Calculated properties

Br1 Cr1 S1 (space group Pmmn), atomically thin sheet, 2L | r2SCAN+rVV10 | electron affinity 5.42 eV
moganite (SiO₂), (001) facet, 10.3 Å thick layer | TPSS | electron affinity 4.49 eV; vs lab value: SiO2 (phase not stated): electron affinity = 0.9 eV
CaSc2ZrO6 (space group P21/c), (010) surface, 7.7 Å film | PBE | electron affinity 2.54 eV
Mo1 Se1 Te1 (space group P3m1), atomically thin sheet, 4L | rev-vdW-DF2 (remark: doubtful) | electron affinity 5.19 eV
Al1 Ga1 N1 P1 (space group P3m1), (112̄0) facet, 8.7 Å thick layer | r2SCAN | electron affinity 4.03 eV
GaAs, (110) film, about 10 Å thick | rev-vdW-DF2 | electron affinity 4.32 eV
Se1 Sn2 Te1 (space group P2₁/m), atomically thin sheet, layer count 1 | r2SCAN+rVV10 | electron affinity 3.28 eV
wurtzite SiC, (112̄0) facet, H-terminated 4.6 Å slab | PBEsol | electron affinity 1.99 eV
As4S3Se3, neutral S vacancy (site 2 of 3) in a sheet, 30-atom cell | PBE+D3(BJ) (remark: doubtful) | electron affinity 4.32 eV
S1 Se2 Zn3 (space group Cmc2₁), (100) facet, 17.6 Å thick layer | revPBE | electron affinity 3.37 eV
Ga1 In3 Se4, atomically thin sheet | r2SCAN+D4 (remark: doubtful) | electron affinity 4.17 eV
Mo1 Te2, atomically thin sheet | PBEsol | electron affinity 3.83 eV
BiTeI, sheet, under +0.75% of biaxial strain in its plane | PBE+D3(BJ) (remark: doubtful) | electron affinity 4.27 eV
Cl1 Ga1 Te1 (space group Pnnm), atomically thin sheet, 2L | HSE06@PBE | electron affinity 4.04 eV
Mg1 O2 Zn1 (space group Pmc2₁), (010) facet, 22.4 Å thick layer | PBEsol | electron affinity 3.55 eV
As1 Br1 Zn2 (space group R3m), (112̄0) facet, 10.1 Å thick layer | PBEsol | electron affinity 4.19 eV
ScYN2, (11-20) film, about 8 Å thick | PBE | electron affinity 1.32 eV
B1 N1 (space group P6̄m2), atomically thin sheet, layer count 1 | revPBE | electron affinity 1.09 eV; vs lab value: B1 N1 (cubic, F-43m): electron affinity = -0.3 eV
Al2 Ca1 Si2 (space group P3̄m1), (112̄0) facet, 8.3 Å thick layer | PBE+D4 | electron affinity 3.50 eV
3C-AlN, (110) facet, 9.2 Å thick layer | LDA | electron affinity 3.21 eV; vs lab value: AlN (wurtzite, P63mc): electron affinity = 1.9 eV (298 K)
Ge1 N2 O1 Si1 (space group Cc), (010) facet, 5.6 Å thick layer | PBEsol | electron affinity 4.33 eV
In6Te3SeS2, sheet | WC (remark: doubtful) | electron affinity 4.12 eV
Mg1 Te1, slab model of the (001) surface, t ≈ 12 Å, outermost Te atoms replaced with Se | r2SCAN+SOC | electron affinity 3.43 eV
Bi1 Te2 Tl1, slab model of the (112̄0) surface, t ≈ 11 Å, outermost Bi atoms replaced with Sb | PBE | electron affinity 4.24 eV
rock-salt PbSe, (001) facet, 12.2 Å thick layer | HSE06@PBE | electron affinity 3.38 eV; vs lab value: PbSe (Fm-3m): electron affinity = 4.2 eV
InGaSSe (space group P63mc), sheet, 2 layers | rev-vdW-DF2 (remark: doubtful) | electron affinity 4.40 eV
Bi1 S3 Sb1 (space group C2/m), atomically thin sheet, layer count 1 | PBEsol+D3 | electron affinity 5.20 eV
CuPt-ordered InGaAs₂ (space group R3m), (112̄0) facet, 4.2 Å thick layer | PBE | electron affinity 3.42 eV
In1 Se1 (space group R3m), atomically thin sheet, 2L | LDA | electron affinity 4.79 eV; vs lab value: In1 Se1 (layered, R3m): electron affinity = 4.45 eV (few layers)
hexagonal CdSe, (101̄0) facet, 3.7 Å thick layer | HSE06@PBE | electron affinity 3.59 eV; vs lab value: CdSe (P63mc): electron affinity = 4.95 eV (approximate value)
Bi1 Na1 S1 Se1 (space group R3m), (112̄0) facet, 6.2 Å thick layer | revPBE | electron affinity 3.80 eV
Ge1 Si2 Sn1 (space group P3m1), (112̄0) facet, H-terminated 6.1 Å slab | LDA | electron affinity 3.16 eV